Ca2ZrSnO6 (calcium zirconium tin oxide) (Pmm2, orthorhombic), constrained to the Pb2ZrSnO6 lattice | GGA-PBEsol | calculated lowest direct bandgap: 2.954 eV
2H-ScCuO2 (P63/mmc, hexagonal), under uniaxial strain of +1.5% in the [0001] direction | HSE | lattice parameter along the a axis: 3.215 angstrom | cell parameter along the c axis: 11.57 angstrom | ρ_calc: 4.505 g/cm³ | mean NN distance: 1.924 angstrom | shortest Cu nearest-neighbour distance: 1.856 angstrom | largest Cu–ligand distance in the first coordination shell: 1.856 angstrom; vs experiment: unstrained ScCuO2 (P63/mmc): a = 3.216, c = 11.408 Å (50 K, diffraction)
MgCoNi2B (P4/mmm) | GGA-PBEsol | incompressibility: 174 GPa
TiCu6Al5 (Cmmm) | r²SCAN | ρ_calc: 5.925 g/cm³ | mean NN distance: 2.538 angstrom | average distance from the Ti site to its 14 nearest neighbors: 2.768 angstrom
B2S2O9 (C2, monoclinic), (001) in-plane biaxial strain of +1.5% | rev-vdW-DF2 | calculated bandgap energy: 6.53 eV
Pu-Rh-Al compound PuRhAl (P-62m, hexagonal) | HISS (remark: not the ground state) | average DOS within approximately ±0.2 eV of the Fermi level: 0.603 states/eV per atom | spin polarization near EF: 5.78 % | largest local spin magnetic moment μ_spin: 4.807 Bohr magnetons
Hf4MnPd3 (P4/mmm) | r²SCAN | average DOS within approximately ±0.2 eV of the Fermi level: 0.721 states/eV per atom | modulus of rigidity (Hill average): 42.65 GPa | Hill-averaged Young's modulus: 117.7 GPa | C11: 209.3 GPa | C12: 129.4 GPa | C13: 145.2 GPa
Co-Ag-Ni compound Co4AgNi (P-6m2, hexagonal) | MACE-MPA-0 (machine-learned potential) | lowest zone-centre optic mode frequency (negative when imaginary): 45.87 1/cm
Ag2AlGaSe4 (silver aluminum gallium selenide) (I-4, tetragonal), (001) in-plane biaxial strain of +1.6% | r²SCAN | mh* (harmonic average over directions): 0.393 m_e | E(ε) − E(0): 1.920 meV atom⁻¹ | mean in-plane stress σ∥ (positive = tensile): 0.785 GPa
In2ZrBr2I4 (C2/m, monoclinic) | GGA-PBEsol | formation energy per atom: -1.00 eV/atom
Nb2RuIrO8 (niobium ruthenium iridium oxide) (Imm2, orthorhombic), (001) plane strained biaxially by +1.5%, remaining dimensions unchanged | r²SCAN | mean NN distance: 1.988 angstrom | shortest Nb nearest-neighbour distance: 1.924 angstrom | largest Nb–ligand distance in the first coordination shell: 2.095 angstrom
Co2Ge3Si (Aem2) | GGA-PBEsol | formation energy per atom: -0.30 eV/atom
C5H5I3GaN (P21/c, monoclinic) | LDA | calculated bandgap energy: 2.66 eV
Ru-Pt-Ni compound Ru6PtNi2 (P-3m1, trigonal), 3 GPa | r²SCAN | average volume per atom: 13.1 A^3/atom
La-Ru-Ag compound La4RuAg3 (Pmm2, orthorhombic) | SevenNet-l3i5 (machine-learned potential) (remark: without LO-TO splitting) | highest optical phonon frequency at Γ: 130 1/cm
SrGaSiH (P3m1, trigonal), (10-10) in-plane biaxial strain of -1.2% | PET-MAD-S 1.6+D3(BJ) (machine-learned potential) | average volume per atom: 18.0 A^3/atom; vs experiment: unstrained SrGaSiH (P3m1): volume 19.00 Å³/atom (diffraction)
Ti-Au-Zn compound TiAuZn2 (P4/mmm, tetragonal) | MACE-MPA-0 (machine-learned potential) | modulus of rigidity (Hill average): 46.01 GPa | Hill-averaged Young's modulus: 122.2 GPa | C11: 152.8 GPa | C12: 102.0 GPa | C13: 100.0 GPa | C33: 154.0 GPa
Mo-Pt compound MoPt3 (Pmmm, orthorhombic) | MACE-MPA-0 (machine-learned potential) | θD from the mean sound velocity: 332.9 K
Fe-Cu-Pd-Ni compound Fe6Cu3PdNi2 (P4/mmm, tetragonal), (001) in-plane biaxial strain of -2.25% | r²SCAN | magnetization M: 1.58 μ_B/atom
CaCr7O12 (calcium chromium oxide) (Im-3, cubic) | HSE | magnetization M: 1.00 μ_B/atom
Hf4RuN4 (hafnium ruthenium nitride) (I4/m, tetragonal) | PBEsol+DMFT | highest long-lived on-site d-electron moment in the paramagnetic (PM) phase: 0.529 Bohr magnetons | highest instantaneous on-site magnetic moment of the d electrons: 1.515 Bohr magnetons | quasiparticle mass enhancement: 1.635
In3BN2P2 (P3m1, trigonal) | vdW-DF3-opt1 | average DOS within approximately ±0.2 eV of the Fermi level: 0.100 states/eV per atom
CBrN (Pmmn, orthorhombic) | DD-r²SCANH | calculated bandgap energy: 8.68 eV
MgCd2Zn3Te6 (magnesium cadmium zinc telluride) (Cm, monoclinic), (010) in-plane biaxial strain of -0.75% | r²SCAN | lattice parameter along the a axis: 14.80 angstrom | unit cell dimension b: 4.489 angstrom | cell parameter along the c axis: 12.54 angstrom | ρ_calc: 5.353 g/cm³ | mean NN distance: 2.683 angstrom | shortest Mg nearest-neighbour distance: 2.738 angstrom